Simulation summary

[LDA] BAl₃Sb₄ (No. 115): elastic constant C33 = 106.9 GPa, elastic constant C44 = 41.13 GPa
[HSE03] rutile tin dioxide, under an applied pressure of 4.5 GPa: calculated smallest direct gap = 2.413 eV [experiment: SnO2 (P42/mnm) at ambient pressure: band gap = 3.6 eV (bulk)]
[r²SCAN] Pt₆GeSi₂ (No. 174): density of states within about 0.2 eV of the Fermi level = 0.190 states/eV per atom
[PBEsol] titanium molybdenum aluminum carbide TiMoAlC (No. 164), under biaxial strain of +2% in the (0001) plane: calculated band gap = 0.00 eV
[BLYP] NaSbO3 (P4/mbm) (remark: doubtful): hole mass (harmonic mean over directions) = 1.288 m_e
[PBE+U] europium aluminum germanide EuAl₇Ge₃ (No. 167): formation energy = 0.00 eV/atom
[MACE-MPA-0 (machine-learned potential)] tantalum niobium carbide Ta₃Nb₂C₅ (No. 12), (001) biaxial strain, ε_∥ = +2%, ε_⊥ = 0: energy relative to the unstrained cell = 22.89 meV/atom, mean in-plane stress, positive in tension = 15.33 GPa
[PBE+D3] lutetium fluoride (LuF₃) (No. 164), -1.2% uniaxial strain parallel to [0001] (remark: doubtful; without LO-TO splitting): highest zone-center phonon = 468 cm-1 [experiment: unstrained LuF3 (Pnma): highest zone-centre phonon = 528 cm⁻¹ (295 K, polarized Raman)]
[PBE] Cd3Sn2Se2Te3 (I4mm), at 2 GPa: volume = 27.3 Å³/atom
[r2SCAN+D3(BJ)-ATM] CaZnC2O6 (R-3): calculated smallest direct gap = 5.723 eV
[Tersoff (force field)] SiGe₃ (No. 115), under biaxial strain of +2.4% in the (001) plane: lowest optical phonon at the zone centre (negative if imaginary) = 162.6 cm⁻¹
[PBEsol] tetragonal Nb₄N₃: formation energy = -1.21 eV/atom
[LDA] NbW4 (C2/m): density of states within about 0.2 eV of the Fermi level = 0.409 states/eV per atom
[HSE06@PBE] Ta3NbO10 (Pm), +1.5% shear strain between [100] and [001]: calculated smallest direct gap = 4.694 eV
[GFN1-xTB (tight binding)] gallium aluminum nitride Ga₅AlN₆ (No. 8): shear modulus (Hill average) = 54.06 GPa, Young's modulus (Hill average) = 137.0 GPa
[PBE] TiTaNbC3 (P-3m1), P-3m1 order with 0% unlike pairs: volume = 10.9 Å³/atom
[PBEsol] scandium indium nitride ScInN₂ (No. 156) (remark: without LO-TO splitting): highest zone-center phonon = 561 cm-1
[PBE] hexagonal tungsten carbide, under biaxial strain of -1% in the (0001) plane: lowest optical phonon at the zone centre (negative if imaginary) = 574.9 cm⁻¹
[PBE] thulium cobalt silicide Tm₉Co₅Si₈ (No. 71): volume = 18.1 Å³/atom
[HSEsol] scandium lead bismuth oxide ScPb₂BiO₆ (No. 225), constrained to the ScPb₂TaO₆ lattice (remark: doubtful: the step to a band edge, which was taken from another method's bands, may not hold here): calculated smallest direct gap = 3.923 eV
[PBEsol] Ca-Zr-Al compound CaZrAl₈ (No. 12): volume = 19.0 Å³/atom
[LDA] In3Sb (Pmm2), -1.2% biaxial strain in the (100) plane: longest distance from In to its first shell of neighbours = 3.433 Å, strain normal to the (100) plane = 0.780 %
[MACE-MPA-0 (machine-learned potential)] tantalum niobium nitride TaNbN₂ (No. 174): bulk modulus = 354 GPa
[HSE06@PBE] cadmium iodide (CdI₂), 2D sheet, biaxial in-plane strain ε = +2%: calculated smallest direct gap = 3.624 eV